compound & space group & case & functional & remark & highest Γ-point phonon frequency [1/cm] & experiment \\
\hline
NbRu$_2$Cu & P4/mmm, tetragonal & - & hybrid DFT (HSE06) & without LO-TO splitting & 246 & - \\
PbCdSn$_2$Te$_4$ & P2/m, monoclinic & -2.4% uniaxial deformation along [001], cell otherwise fixed & PET-OMat-S (machine-learned potential) & without LO-TO splitting & 115 & - \\
Cu2HgSiSe4 & I-42m & -3% biaxial strain in the (001) plane & DFT (r2SCAN) & without LO-TO splitting & 420 & - \\
Mg2Au3Sb & P-3m1 & - & PET-MAD-S 1.6 (machine-learned potential) & without LO-TO splitting & 251 & - \\
Sn$_3$H$_{12}$GaN & R3m, rhombohedral & - & PET-MAD-S 1.6+D3(BJ) (machine-learned potential) & without LO-TO splitting & 2066 & - \\
B2 NiMn & Pm-3m, cubic & +4.5% uniaxial deformation along [001], cell otherwise fixed & PET-OMat-S (machine-learned potential) & without LO-TO splitting & 226 & - \\
Mg$_2$Cd$_2$Se$_3$Te & Cm, monoclinic & - & DFT-PBEsol & without LO-TO splitting & 248 & - \\
anti-ThCr2Si2-type Gd$_2$BiO$_2$ & - & biaxially strained by +2% in the (001) plane, cell otherwise fixed & DFT (r2SCAN) & without LO-TO splitting & 481 & - \\
AuAsCO & P2$_1$/m, monoclinic & - & rVV10 & without LO-TO splitting & 1898 & - \\
PdSiF$_6$ & R-3m, rhombohedral & - & PET-MAD-S 1.6 (machine-learned potential) & without LO-TO splitting & 756 & - \\
CV$_2$ & P-3m1, trigonal & ε_[11-20] = +1.2%, uniaxial & DFT (r2SCAN) & without LO-TO splitting & 720 & - \\
FrScS$_2$ & P6$_3$/mmc, hexagonal & using the FrScSe$_2$ cell parameters & DFT-PBEsol & without LO-TO splitting & 314 & - \\
Ca$_2$PtP & Amm2, orthorhombic & - & DFT-PBEsol & without LO-TO splitting & 323 & - \\
Zr$_2$Ir$_3$Cd$_2$ & R-3m, rhombohedral & - & DFT-PBEsol & without LO-TO splitting & 203 & - \\
CsK$_2$AsO$_4$ & I-42m, tetragonal & P = 2.5 GPa & r2SCAN+D4 & without LO-TO splitting & 808 & - \\
NiPtSn$_2$ & P-3m1, trigonal & - & DFT (r2SCAN) & without LO-TO splitting & 237 & - \\
BaSrHf3Se8 & Cm, monoclinic & - & hybrid DFT (HSE06) & without LO-TO splitting & 215 & - \\
Mg2ZnI6 & C2/m & - & PET-OMat-S+D3(BJ) (machine-learned potential) & without LO-TO splitting & 256 & - \\
Sc$_4$AsP$_2$Te & Cmmm, orthorhombic & - & hybrid DFT (HSE06) & without LO-TO splitting & 307 & - \\
PbCd$_2$ZnSe$_4$ & Pm, monoclinic & +1.2% isotropic strain within the (001) plane & DFT (r2SCAN) & without LO-TO splitting & 213 & - \\
scandium(III) selenide & R-3c, rhombohedral & - & DFT (r2SCAN) & without LO-TO splitting & 294 & - \\
Y$_6$Cu$_2$AlIn$_3$ & I4mm, tetragonal & - & PET-MAD-S 1.6 (machine-learned potential) & without LO-TO splitting & 233 & - \\
zirconium triselenide & P2$_1$/m, monoclinic & - & r2SCAN+D3(BJ) & without LO-TO splitting & 304 & highest zone-centre phonon 302 cm⁻¹ (monoclinic quasi-1D ZrSe3, 300 K, Raman scattering) \\
silver(II) sulfate & P-1, triclinic & +3% isotropic strain within the (010) plane & PET-OMAD-S (machine-learned potential) & without LO-TO splitting & 1074 & unstrained AgSO4 (beta, monoclinic CuSO4-related, P21/c): highest zone-centre phonon 1184 cm⁻¹ (powder, Raman spectroscopy) \\